Calculated properties

When tetratitanium heptoxide (Ti4O7) (P1, no. 1) is calculated with r²SCAN+U, the atomic volume is 10.8 Å^3/atom. When Ti4O7 (P-1) is measured, the volume is 10.60 Å³/atom (diffraction).
When Ni2ScSbO6 (R3) is calculated with r²SCAN+U, the atomic volume is 10.9 Å^3/atom.
We ran r2SCAN meta-GGA on a random solid solution of V3Si0.25Sb0.75 (Pm-3n, no. 223) and found that its atomic volume is 14.3 Å^3/atom.
When IrRuO4 (Cmmm, no. 65) is calculated with r2SCAN meta-GGA, the atomic volume is 10.5 Å^3/atom.
When a random alloy of Ag0.9Cu0.1AlO2 (R-3m) is calculated with r2SCAN meta-GGA, the atomic volume is 10.9 Å^3/atom.
When a random solid solution of Pd4S0.75Se0.25 (P-421c, no. 114) is calculated with r2SCAN meta-GGA, the atomic volume is 15.1 Å^3/atom.
We ran r2SCAN meta-GGA on Cr (Im-3m) and found that its atomic volume is 13.0 Å^3/atom. As measured, it has a volume of 11.99 Å³/atom (diffraction).
We ran r²SCAN+rVV10 on CdHg3S4 (I-42m, no. 121) and found that its atomic volume is 25.4 Å^3/atom.
When wurtzite gallium phosphide (P63mc, no. 186) is calculated with r2SCAN meta-GGA, the atomic volume is 20.3 Å^3/atom. As measured, GaP (F-43m) has a volume of 20.24 Å³/atom (diffraction).
We ran r2SCAN meta-GGA on a random solid solution of (InxLa1−x)2O3 (x = 0.625) (Ia-3, no. 206) and found that its atomic volume is 14.9 Å^3/atom.
When Pt2BaP3 (P21/c, no. 14) is calculated with r2SCAN meta-GGA, the atomic volume is 22.6 Å^3/atom.
We ran r²SCAN+U+rVV10 on WCsH2Cl8 (P-1, no. 2) and found that its atomic volume is 24.7 Å^3/atom.
When a random solid solution of BaxCa1−xO (x = 0.892) (Fm-3m, no. 225) is calculated with r2SCAN meta-GGA, the atomic volume is 20.5 Å^3/atom.
When a random solid solution of Mg(TixCr1−x)2O4 (x = 0.75) (P1, no. 1) is calculated with r²SCAN+U, the atomic volume is 11.0 Å^3/atom.
We ran r2SCAN meta-GGA on ZnLa2O4 (C2/m, no. 12) and found that its atomic volume is 16.9 Å^3/atom.
We ran r²SCAN+rVV10 on Bi4Hg3Sb2 (P-1, no. 2) and found that its atomic volume is 30.7 Å^3/atom.
We ran r2SCAN meta-GGA on a random solid solution of SixIr1−xC (x = 0.867) (F-43m, no. 216) and found that its atomic volume is 10.7 Å^3/atom.
When CoCa2 (C2/m, no. 12) is calculated with r²SCAN+rVV10, the atomic volume is 29.9 Å^3/atom.
We ran r2SCAN meta-GGA on a random solid solution of AgAlxGa1−xSe2 (x = 0.125) (I-42d, no. 122) and found that its atomic volume is 24.8 Å^3/atom.
When Zr2AlC MAX phase (P63/mmc) is calculated with r2SCAN meta-GGA, the atomic volume is 17.4 Å^3/atom.
We ran r2SCAN meta-GGA on a random solid solution of Al3BiC3 (R-3m, no. 166) (remark: The cell didn't keep the structure that is given, since its atoms moved up to 1.6 Å from their sites, so its values are those of a distorted form) and found that its atomic volume is 14.1 Å^3/atom.
When a random solid solution of SrSixGe1−xO3 (x = 0.625) (C2/c, no. 15) is calculated with r2SCAN meta-GGA, the atomic volume is 15.3 Å^3/atom.
We ran r²SCAN+rVV10 on CoLa2C (Immm, no. 71) and found that its atomic volume is 24.3 Å^3/atom.
When a random solid solution of GaxSc1−xTaO4 (x = 0.75) (P2/c, no. 13) is calculated with r2SCAN meta-GGA, the atomic volume is 10.9 Å^3/atom.